hexagonal Cs3NbAl2Ge3 (P-62m); GGA-PBE; volume: 35.4 Å³/atom
cubic Zr5SiN8 (F-43m); GGA-PBEsol; volume: 12.5 Å³/atom
orthorhombic ordered Zr0.75Hf0.25O2 (Pmm2), uniaxial ε_[100] = +1.5%, ε_⊥ = 0; SevenNet-l3i5 (machine-learned potential); energy relative to the unstrained cell: 2.669 meV/atom; uniaxial stress, positive in tension: 4.841 GPa
antifluorite magnesium methanide, ε_[001] = -2.4%, uniaxial; r2SCAN+D4; volume: 12.8 Å³/atom
hexagonal TiMoTe4 (P-6m2); GGA-PBEsol (remark: doubtful: it includes the strain energy of another functional's geometry); energy of formation: -0.44 eV/atom
Fe2AlB2 MAB phase; r²SCAN; density of states within about 0.2 eV of the Fermi level: 0.164 states/eV per atom; spin polarisation near the Fermi level: 42.87 %; largest spin moment on one atom: 1.584 μB; vs observed: ordered moment 1.4 μB (orthorhombic AlFe2B2 type, for Fe, neutron powder diffraction)
trigonal ordered Ga0.5Al0.5As (P-3m1); r²SCAN; lattice constant a: 3.774 Å; lattice constant c: 6.057 Å; density: 5.479 g/cm³; mean distance to the nearest neighbour: 2.641 Å
K2PdC2 (P-3m1); GGA-PBEsol (remark: without LO-TO splitting); top optical phonon: 1828 cm-1; vs observed: highest zone-centre phonon 1850 cm⁻¹ (powder, Raman)